Ba1 Ca1 Ge1 O6 Ti1 (R3m) by r²SCAN -> theoretical energy gap 2.7 eV
Sr4Co3RhO12 (P1) by r2SCAN+U (remark: the magnetic order is undecided) -> largest site-resolved magnetic moment 2.83 μ_B, magnetic polarization J 0.39 T, energy advantage of parallel spin alignment over the best alternative arrangement 1 meV per magnetic atom
TiCl2F (P42/mmc) by r2SCAN+U -> formation energy from the elements -2.5 eV atom⁻¹
Ir1 K1 Rh1 Sb2 (P4/nmm) by r²SCAN -> shear modulus of elasticity 25 GPa, tensile modulus 63 GPa
Ag1 Al1 In3 Pt1 (P4/nmm) by r²SCAN -> density 8.68 g/cm^3, energy relative to competing phases 36 meV per atom, cohesion energy 3.62 eV atom⁻¹, density of states at the Fermi energy 0.34 per eV per atom
Cs1 O3 Sb1 (R-3) by r²SCAN -> formation energy from the elements -1.7 eV atom⁻¹
Co3 Hf2 Si1 (P63/mmc) by r²SCAN -> formation energy from the elements -0.5 eV atom⁻¹
Fe3 Ga1 O6 (Pna21) by r²SCAN -> density 5.27 g/cm^3, energy relative to competing phases 27 meV per atom, cohesion energy 5.15 eV atom⁻¹
Y2Pt3Si (P-1) by r²SCAN -> magnetic moment per atom 0.0 μB/atom
NaSb3F10 (R3) by the learned potential PET-MAD, at its own relaxed structure and not DFT's -> MLIP-relaxed volume 21.61 Å³/atom, MLIP formation energy (MLIP-relaxed structures) -2.522 eV atom⁻¹, formation energy with respect to competing phases, with relaxations and energies from the same ML interatomic potential 60 meV per atom; vs expt.: NaSb3F10 (P63): volume = 16.14 Å³/atom (diffraction)
Al1 Si1 Te3 (P-31m) by r²SCAN -> density 4.75 g/cm^3, cohesion energy 3.35 eV atom⁻¹
Mg1 Rh6 Si4 (P-6m2) by r²SCAN -> cell volume per atom 14 Å³/atom
Ca1 Cl2 O8 (Fddd) by r²SCAN -> cell volume per atom 12 Å³/atom; vs expt.: Ca1 Cl2 O8 (Pbca): volume = 13.46 Å³/atom (295 K, diffraction)
Ba1 Be2 N2 (I4/mcm) by r²SCAN -> formation energy from the elements -1.1 eV atom⁻¹
O1 Sn1 Th1 Zn1 (P4/nmm) by r²SCAN -> bulk modulus K 98 GPa
I1 Ir1 Te1 (P-3) by r2SCAN+D4 -> density 9.00 g/cm^3, energy relative to competing phases 65 meV per atom